{"compound": "CdI2-type SnSe₂", "system": "2D form, 5-layer-thick film", "method": "HSEsol", "ionization energy [eV]": 6.4}
{"compound": "Mg₂CdZnO₄ (11-20) surface", "space_group": "P3m1", "system": "4.9 Å slab", "method": "r2SCAN+D4", "ionization energy [eV]": 5.8}
{"compound": "KF (001) surface", "space_group": "Fm-3m", "system": "13.6 Å slab", "measured": "KF (Fm-3m): ionisation energy 10.44 eV (photoelectric threshold)", "method": "r2SCAN", "ionization energy [eV]": 6.4}
{"compound": "ZnGeN₂ (11-20) surface", "space_group": "R3m", "system": "8.0 Å slab", "method": "LDA", "ionization energy [eV]": 5.8}
{"compound": "orthorhombic CsPbBr₃ (010) surface", "space_group": "Pnma", "system": "6.8 Å slab", "measured": "CsPbBr3 (Pnma): ionisation energy 5.91 eV (film, UPS)", "method": "PBEsol", "ionization energy [eV]": 5.9}
{"compound": "alpha-ZnCl₂ (110) surface", "system": "5.8 Å slab", "method": "HSE06@PBE", "ionization energy [eV]": 8.4}
{"compound": "Na₂PdC₂ (11-20) surface", "space_group": "P-3m1", "system": "6.7 Å slab", "method": "PBEsol", "ionization energy [eV]": 4.0}
{"compound": "InGaS2", "space_group": "R3m", "system": "sheet, 3 layers", "method": "PBE+D3(BJ)", "remark": "doubtful", "ionization energy [eV]": 5.5}
{"compound": "periclase (MgO)", "system": "(110) surface, 6.0 Å slab", "measured": "MgO (Fm-3m): ionisation energy 6.7 eV (MIES)", "method": "r2SCAN", "ionization energy [eV]": 4.9}
{"compound": "monoclinic GaTe", "space_group": "C2/m", "system": "sheet, 1 layer", "measured": "GaTe (C2/m): ionisation energy 4.95 eV", "method": "PBE+D3", "ionization energy [eV]": 4.9}
{"compound": "rutile HfO2", "space_group": "P42/mnm", "system": "(001) surface, 11.2 Å film", "method": "WC", "ionization energy [eV]": 5.4}
{"compound": "W₂Te₃S", "system": "2D form", "method": "r2SCAN+rVV10", "ionization energy [eV]": 5.0}
{"compound": "rock-salt NaCl (110) surface", "system": "9.9 Å slab", "measured": "NaCl (Fm-3m): ionisation energy 8.54 eV (photoelectric threshold)", "method": "PBEsol", "ionization energy [eV]": 6.2}
{"compound": "MgZnO2", "space_group": "P4/mmm", "system": "(110) surface, 10.7 Å film", "method": "PBEsol", "ionization energy [eV]": 4.7}
{"compound": "Ga2SeS", "space_group": "P63mc", "system": "sheet, 3 layers", "method": "LDA", "remark": "doubtful", "ionization energy [eV]": 5.4}
{"compound": "corundum-type In₂O₃ (0001) surface", "system": "4.8 Å slab", "measured": "In2O3 (Ia-3): ionisation energy 8.15 eV", "method": "PBEsol", "ionization energy [eV]": 5.7}
{"compound": "zinc-blende SiGe (110) surface", "space_group": "F-43m", "system": "hydrogen-terminated film, 5.9 Å thick", "method": "r2SCAN", "ionization energy [eV]": 4.8}
{"compound": "wurtzite CdSe (10-10) surface", "system": "7.5 Å slab", "measured": "CdSe (wurtzite, P63mc): ionisation energy 6.5 eV", "method": "PBEsol", "ionization energy [eV]": 5.7}
{"compound": "chalcopyrite ZnSnP₂ (110) surface", "space_group": "I-42d", "system": "4.0 Å slab", "measured": "ZnSnP2 (I-42d): ionisation energy 5.2 eV", "method": "HSE06@PBE", "ionization energy [eV]": 5.8}
{"compound": "ZrSiC2", "space_group": "P63mc", "system": "(10-10) surface, 11.5 Å film", "method": "PBEsol", "ionization energy [eV]": 3.1}
{"compound": "NaLaCd4P4", "space_group": "P2/m", "system": "(100) surface, 14.0 Å film", "method": "HSE06@PBE", "ionization energy [eV]": 4.6}
{"compound": "HfS₃", "system": "2D form", "method": "PBE", "ionization energy [eV]": 5.9}
{"compound": "alpha-Bi₂Se₃", "system": "2D form, 1L", "method": "PBEsol+D3(BJ)", "ionization energy [eV]": 6.0}
{"compound": "BiSbSeTe₂", "system": "neutral vacant Te site (VTe) (next to 2 Bi and 1 Sb) in a sheet, 20-atom simulation cell", "method": "rVV10", "remark": "doubtful", "ionization energy [eV]": 4.8}